First-principles data

monoclinic Ta24B6OTe47 (Pm, #6) (ISPIN = 1) was studied in r2SCAN+rVV10, where its V/N equals 26.2 Å³/atom.
P in an interstitial position in monoclinic Dy2O3 (C2/m, #12) was studied in DFT-r2SCAN (remark: with the framework broken), where its binding energy (BE) of one additional P atom equals -4.11 eV.
monoclinic Ag(NO3)2 (C2/c, #15) was studied in r2SCAN+rVV10, where its ΔHf equals -0.25 eV per atom.
A (210) slab of triclinic K2GeSe3 (P-1, #2) was studied in r2SCAN+rVV10, where its surface energy σ equals 0.25 J/m^2.
Measurements on CaSnN2 (R-3m) find a band gap of 2.3 eV (UV-vis diffuse reflectance). orthorhombic CaSnN2 (Pna21, #33) was studied in r2SCAN+rVV10, where its calculated band gap equals 1.77 eV.
Within r2SCAN+rVV10, a (211) slab of tetragonal Ga4GeSb2Se (I-42m, #121) is found to have a surface energy σ of 0.76 J/m^2.
Within DFT-r2SCAN, tetragonal Pt2CuAl (P4/mmm, #123) is found to have a modulus of elasticity in shear of 92 GPa and an E-modulus of 241 GPa.
rhombohedral Pb3Bi2Te2S4 (R-3m, #166) was studied in r2SCAN+rVV10, where its ρ_calc equals 7.46 g/cm^3 and its crystal binding energy relative to isolated atoms equals 3.40 eV per atom.
When Nd (dhcp, P63/mmc) is measured, the density is 7.008 g/cm³ (297 K). fcc Nd (Fm-3m, #225) was studied in DFT-r2SCAN, where its ρ_calc equals 6.75 g/cm^3, its decomposition energy (negative if stable) equals 12 meV/atom and its density of states at the Fermi energy equals 1.32 per eV per atom.
Within DFT-r2SCAN, orthorhombic CsLa3O5 (Pnma, #62) is found to have a ρ_calc of 5.46 g/cm^3, a decomposition energy (negative if stable) of 51 meV/atom and a crystal binding energy relative to isolated atoms of 6.20 eV per atom.
In3SbO7 (Cmcm) was studied in DFT-HSE06, where its ΔHf equals -1.52 eV per atom.
Within DFT-r2SCAN, a (100) slab of zircon-type ScVO4 is found to have a semi-local DFT electron affinity (EA) of 5.07 eV and an IE (semilocal DFT) of 8.09 eV.
triclinic CuMg7(O2)8 (P-1, #2) was studied in DFT-r2SCAN, where its ΔHf equals -1.66 eV per atom.
Within r2SCAN+rVV10, rhombohedral perovskite PrAlO3 is found to have a ρ_calc of 6.72 g/cm^3 and a decomposition energy (negative if stable) of -124 meV/atom.
ilmenite MgSnO3 (face: (1 0 4)) was studied in a search for surface states (r2SCAN), where its calculated energy range of the band gap covered by surface states equals 0.98 eV, its calculated extent of occupied surface states into the band gap equals 0.96 eV and its calculated energy depth to which empty surface states extend into the bandgap equals 0.02 eV.
Measurements on KTaO3 (Pm-3m) find a bulk modulus of 230 GPa. Within r2SCAN+rVV10, perovskite KTaO3 is found to have a bulk modulus B0 of 214 GPa.
Within r2SCAN+rVV10, HgCd4Te5 (R3m) (remark: without LO-TO splitting) is found to have a top zone-centre optical mode of 160 cm^-1.
Within DFT-r2SCAN, a (301) slab of tetragonal Nb2WB2 (P4/mbm, #127) is found to have a workfunction of 4.19 eV.
Within DFT-r2SCAN, a (201) slab of monoclinic ordered ZnSnAs0.5P1.5 (C2, #5) is found to have a surface energy σ of 0.84 J/m^2.
hexagonal Y3GaN2 (P63/mmc, #194) was studied in DFT-r2SCAN, where its modulus of elasticity in shear equals 74 GPa and its E-modulus equals 182 GPa.
Hf2Nb3Si4 (P41212) was studied in DFT-r2SCAN, where its bulk modulus B0 equals 184 GPa.
chalcopyrite CuAlSe2 (I-42d, #122) was studied in DFT-r2SCAN, where its E_form of the lowest-energy stoichiometric antisite pair equals 1.25 eV.
Within the study of adsorption in HSE06+D4 (starting from r2SCAN's structures), a (10-1) slab of monoclinic ordered Hf1.5Zr0.5N (C2/m, #12) is found to have a HSE06+D4 adsorption energy of hydrogen of -1.71 eV.
monoclinic TlBiF4 (P21/m, #11) was studied in G0W0 from r2SCAN, where its quasi-particle gap from single-shot GW equals 6.03 eV.
Within r2SCAN+rVV10, KAlTe2 (I4/mcm) is found to have a calculated min. direct gap of 2.17 eV.
A neutral missing Mn atom in ZrAl3-type MnPd3 was studied in DFT-r2SCAN, where its change in total cell magnetization due to one vacancy equals 3.9 Bohr magnetons.
monoclinic Ag2CdGeSe3S (Cm, #8) was studied in HSE06+D3, where its calculated min. direct gap equals 1.12 eV, its calculated E_gap with SO coupling equals 1.07 eV, its ρ_calc equals 5.67 g/cm^3 and its decomposition energy (negative if stable) equals 20 meV/atom.
Within DFT-r2SCAN, interstitial He in Nb5Si3 (P63/mcm) is found to have a binding energy (BE) of one additional He atom of -1.94 eV, a partial atomic volume of a single added He atom of 3.2 Å3 and a change in the cell's net magnetic moment due to a single helium interstitial of 0.00 Bohr magnetons.
tetragonal NaZn12 (I4/mmm, #139) was studied in DFT-r2SCAN, where its ρ_calc equals 6.73 g/cm^3, its decomposition energy (negative if stable) equals 62 meV/atom, its crystal binding energy relative to isolated atoms equals 1.46 eV per atom and its density of states at the Fermi energy equals 0.35 per eV per atom.
Interstitial H in CdIn4As4S (R3m) was studied in the study of a defect (r2SCAN+rVV10, against HSE06's band edges), where its ΔHf of the defect at EF = E_VBM + Eg/2 in its most favorable growth limit equals 1.25 eV.
Within DFT-r2SCAN, a (211) slab of tetragonal Co4Pt5 (I4/mmm, #139) is found to have a surface energy σ of 2.03 J/m^2.
The (10-1) surface of TiSn15H64 (P1) was studied in r2SCAN+rVV10, where its surface energy σ equals 0.08 J/m^2.